{"compound": "cubic BiLi₂Na", "space_group": "Fm3̄m", "method": "r2SCAN+rVV10", "D_calc [g/cm^3]": 4.91, "formation energy ΔEcp relative to the most competing phases [meV/atom]": -17, "atomization energy per atom [eV per atom]": 2.33}
{"compound": "tetragonal CuIn₂LiTe₄", "space_group": "I4̄", "method": "phonons at Γ and the response to a field (r2SCAN+rVV10)", "static dielectric constant used in AMSET": 11.1, "effective polar-optical-phonon (POP) energy [meV]": 20}
{"compound": "triclinic Ca₃La₂O₁₂Sb₂Sr", "space_group": "P1", "method": "r2SCANh", "net spin moment [μB/atom]": 0.00}
{"compound": "monoclinic Al₂As₃In", "space_group": "Cc", "method": "r2SCAN+rVV10", "formation enthalpy [eV per atom]": -0.52}
{"compound": "B2 AlPd", "method": "r2SCAN, from the Fermi surface", "mean plasma frequency [eV]": 8.32}
{"compound": "monoclinic B₄Ba₂S₁₃Sr₅", "space_group": "C2/c", "method": "a photodiode's simulation (drift-diffusion, with HSE06's gap and AMSET on r2SCAN's bands)", "efficiency-bandwidth product [GHz]": 0.00, "quantum efficiency at a wavelength of 355 nm [%]": 0.00}
{"compound": "Gd3Ni7B2", "space_group": "P63/mmc", "system": "(0001) surface", "method": "r2SCAN", "γ_surf [J/m²]": 1.48}
{"compound": "2H-YCuO2", "space_group": "P63/mmc", "method": "r2SCAN+rVV10", "D_calc [g/cm^3]": 5.05, "formation energy ΔEcp relative to the most competing phases [meV/atom]": 38, "atomization energy per atom [eV per atom]": 6.16}
{"compound": "monoclinic GeS₃Sc₆", "space_group": "C2/m", "method": "r2SCAN", "average volume per atom [Å³ per atom]": 20.7}
{"compound": "rammelsbergite (nickel diarsenide)", "method": "phonons alone in PBEsol, at 300 K", "electronic mean free path ℓ at T = 300 K [nm]": 10.3}
{"compound": "orthorhombic CoFeMg", "space_group": "Imma", "method": "r2SCAN", "net spin moment [μB/atom]": 1.39}
{"compound": "orthorhombic BiBrO₂Sr(010)", "space_group": "Cmcm", "method": "r2SCAN+rVV10", "γ_surf [J/m²]": 0.46}
{"compound": "tetragonal BaMg₄Sn₂", "space_group": "P4₂/mnm", "method": "Eliashberg theory (on r2SCAN's linear response, with PBEsol's spin-orbit correction)", "electron–phonon coupling constant times mean square phonon energy (r2SCAN, including any spin–orbit correction) [meV²]": 143, "ω_log (r2SCAN, with any SOC correction) [meV]": 12.1}
{"compound": "orthorhombic Ba₂In₂O₅ (barium indium oxide)", "space_group": "Pbca", "method": "r2SCAN", "rigidity modulus [GPa]": 25, "Young modulus [GPa]": 65}
{"compound": "orthorhombic Y₂Te₃ (yttrium sesquitelluride)", "space_group": "Fddd", "method": "r2SCAN+D4", "formation enthalpy [eV per atom]": -1.70}
{"compound": "LBGO stillwellite", "space_group": "P3₁", "measured": "volume = 12.23 Å³/atom (diffraction)", "method": "HSE06", "average volume per atom [Å³ per atom]": 12.2}
{"compound": "tetragonal Ba₄ORbSb₃", "space_group": "I4/mcm", "method": "MPB, on r2SCAN with the gap of HSE06", "short-wavelength limit of anomalous group-velocity dispersion in a waveguide [nm]": 1030}
{"compound": "orthorhombic LiNaTe", "space_group": "Pnma", "method": "HSE06+D3", "calculated direct band gap [eV]": 3.62, "D_calc [g/cm^3]": 3.96, "formation energy ΔEcp relative to the most competing phases [meV/atom]": -54}
{"compound": "tetragonal Al₇GeSr₂", "space_group": "P4mm", "method": "r2SCAN", "D_calc [g/cm^3]": 3.30, "formation energy ΔEcp relative to the most competing phases [meV/atom]": 34, "atomization energy per atom [eV per atom]": 3.55, "density of states at the Fermi level [per eV per atom]": 0.31}
{"compound": "monoclinic AsSe₅Tb₅(101)", "space_group": "C2/m", "method": "r2SCAN+rVV10", "γ_surf [J/m²]": 0.76}
{"compound": "K2Te", "space_group": "Fm-3m", "method": "r2SCAN", "ε_elec from r2SCAN": 3.24}
{"compound": "Mn2VO5", "space_group": "Pnma", "system": "gap: HSE06, wavelength: 193, period: 100, width: 30, height: 150", "method": "Meep, on r2SCAN with the gap of HSE06", "ER of the wire-grid polarizer (WGP) at 193 nm [dB]": 37.4, "WGP transmittance at 193 nm [%]": 29}
{"compound": "CuAu-type MnRh", "measured": "volume = 13.75 Å³/atom (diffraction)", "method": "r2SCAN", "average volume per atom [Å³ per atom]": 14.0}
{"compound": "monoclinic Ag₂HgSe₂SiTe₂", "space_group": "C2", "method": "r2SCAN+rVV10", "formation enthalpy [eV per atom]": -0.19}